Computed values

crystal  symmetry  method  remark  formation energy [eV per atom]  lab value
NaPd₂O₃  No. 166  SCAN  doubtful: it includes the strain energy of another functional's geometry  -0.98  -
β-tritin tetranitride  -  r2SCAN meta-GGA  -  0.21  -
NiRu  No. 123  GGA-PBEsol  -  0.16  -
TaCu  R-3m  GGA-PBE  -  0.27  -
SnS₂ (stannic sulfide)  No. 227  GGA-PBEsol  -  -0.44  SnS2 (berndtite, P-3m1): formation enthalpy = -0.5175 eV/atom (298 K)
W₃GeSi₅  No. 42  r²SCAN+SOC  doubtful: it includes the strain energy of another functional's geometry  -0.20  -
rock-salt rubidium bromide  No. 225  SevenNet-l3i5 (machine-learned potential)  -  -1.85  formation enthalpy = -394.6 kJ/mol, or -2.045 eV/atom (cubic, 298 K)
Al₂In₂P₂AsSb  No. 25  DFT-LDA  -  -0.29  -
2H-molybdenum(IV) telluride  -  r²SCAN+rVV10  -  -0.30  MoTe2 (P21/m): formation enthalpy = -84 kJ/mol (powder, 298.15 K, quoted from O'Hare and Hope)
HfZr₄N₅  No. 166  PET-OMat-S (machine-learned potential)  -  -1.82  -
Cs2PtC2  P-3m1  GGA-PBEsol  -  -0.05  -
HfZr5N8  R-3m  revPBE  -  -1.66  -
YScAl₂N₄  No. 119  MACE-MPA-0+D3(BJ) (machine-learned potential)  -  -1.46  -
Ta₃NbAs₆P₂  No. 8  MACE-MPA-0 (machine-learned potential)  -  -0.51  -
HfMoNi₂Si₈  No. 10  r2SCAN meta-GGA  doubtful: it includes the strain energy of another functional's geometry  -0.23  -
Al₂InGaTe₃Se  No. 71  WC  -  -0.32  -
GaAl₄P₅  No. 44  r²SCAN+rVV10  -  -0.69  -
Cd₃ZnTe₄  No. 215  GGA-PBE  -  -0.45  -
Ag₆In₈BiSb  No. 8  PW91  doubtful: it includes the strain energy of another functional's geometry  0.04  -
Sc₂YInO₆  No. 146  MACE-MPA-0+D3(BJ) (machine-learned potential)  -  -3.24  -
TiO₂ (titanium(IV) oxide)  No. 62  optB88-vdW  doubtful: it includes the strain energy of another functional's geometry  -3.30  TiO2 (phase not stated): formation enthalpy = -912 kJ/mol (298 K)
BeGePAs  No. 160  DFT-LDA  doubtful: it includes the strain energy of another functional's geometry  -0.14  -
Fe₂PtNi₉  No. 164  r2SCAN meta-GGA  doubtful: it includes the strain energy of another functional's geometry  -0.09  -
Ga5AlN6  R3  r2SCAN meta-GGA  -  -0.82  -